DFT results

r2SCAN meta-GGA gives Rb2In2SiGe3O12 (P1) (on the lattice of K2In2SiGe3O12) a minimum optical phonon frequency ω_min at the Γ point (imaginary modes negative) of 60.13 cm-1, an ε_∞ (isotropic average) of 3.239 and a directionally averaged long-wavelength refractive index of 1.800. HSE06+D3(BJ) gives HfRe3S6Te2 (P3m1) a DOS near E_F (about ±0.4 eV) of 0.514 states/eV per atom. r2SCAN meta-GGA gives Ba₂ZrNbO₆ (Fm3̄m) (under 2 GPa pressure) a cell parameter a of 8.272 angstrom, a density of 6.510 g/cm^3, a nearest-neighbor distance averaged over all atoms of 2.216 angstrom, a shortest Zr–neighbor distance in the first coordination shell of 2.108 angstrom, a longest Zr bond length in the first coordination shell of 2.108 angstrom and a relative volume variation of -1.115 %. AM05 gives Na₂La₄Ta₂S₁₁O (P1) (remark: doubtful: it includes the strain energy of another functional's geometry) a mixing enthalpy with respect to P21/c NaLa₂TaO₆ and P21/c NaLa₂TaS₆ of 16.87 meV atom⁻¹. DFT (PBEsol) predicts that CsLiSeO₄ (F4̄3m) has a total (electronic + ionic) dielectric constant of 7.8. MACE-MPA-0 (machine-learned potential) gives RbVCl6 (F-43m) a bulk modulus of 5 GPa. PET-OMat-S (machine-learned potential) predicts that ZrTiSi (P4/nmm) has a stiffness matrix element C44 of 67.44 GPa and a Poisson's ratio (Voigt–Reuss–Hill average) of 0.306. HSE06 hybrid DFT gives SrAgCuGe₂ (I4̄m2) a bulk modulus of 69 GPa. rVV10 predicts that CaGeI₄ (C2/m) has a shear modulus (VRH average) of 9.06 GPa, a VRH Young's modulus of 23.26 GPa and a Poisson's ratio (Voigt–Reuss–Hill average) of 0.284. HISS predicts that Na₂NiPd₂ (C2/m) (remark: doubtful) has a mixing enthalpy with respect to Immm Na₂Pd₃ and Immm Na₂Ni₃ of -133.2 meV atom⁻¹. r2SCAN meta-GGA gives BaMgPt2Al (I-4m2) an E_f of -0.90 eV per atom. DFT (PBEsol) gives Rb2SrCd2O4 (C2/m) a total (electronic + ionic) dielectric constant of 10.1. DFT (PBEsol) predicts that Mg₆Zn₃Cd (Cm) (remark: doubtful: it relaxed to a cell whose proportions differ from the given one's by over 8%) has a calculated energy band gap of 0.00 eV. DD-r²SCANH gives YAgS₂ (P3̄m1) a calculated energy band gap of 2.62 eV. HSE12 gives Sn₂GeSSe₅ (P3m1) a calculated minimum direct band gap of 1.308 eV. SevenNet-l3i5 (machine-learned potential) gives Cu₃Sn₄ (C2/m) (same cell size and shape as Au₃Sn₄) (remark: without LO-TO splitting) an ω_max(Γ) of 131 cm-1. r²SCAN+D3(BJ) gives Al₅AsSb₄ (R3m) (under 3 GPa pressure) a calculated minimum direct band gap of 0.989 eV. r2SCAN meta-GGA predicts that PbCl₂ (P2₁/m) (under biaxial strain of +1% in the (100) plane) has a volume per atom of 30.1 Å³/atom. In the lab, unstrained PbCl2 (Pnma) shows a volume of 25.91 Å³/atom (diffraction). MACE-MPA-0 (machine-learned potential) predicts that ZrPdAg (P4/nmm) has a minimum optical phonon frequency ω_min at the Γ point (imaginary modes negative) of 69.79 cm-1. BEEF-vdW gives ScPtAgIn (F4̄3m) a DOS near E_F (about ±0.2 eV) of 0.563 states/eV per atom and a Fermi velocity averaged over the Fermi surface of 5.379 10⁵ m/s. r2SCAN meta-GGA gives La₂Ni₂O₃N (Fmmm) a volume per atom of 13.1 Å³/atom. DFT (PBEsol) predicts that fluorite-type SrCl₂ has a bulk modulus of 38 GPa. As measured, it has a bulk modulus of 36.2 GPa. PET-OMAD-S (machine-learned potential) gives Ga2AlPAs2 (I-4m2) (remark: without LO-TO splitting) an ω_max(Γ) of 377 cm-1. BLYP gives RuNiSi₂ (P4mm) an E_f of -0.25 eV per atom.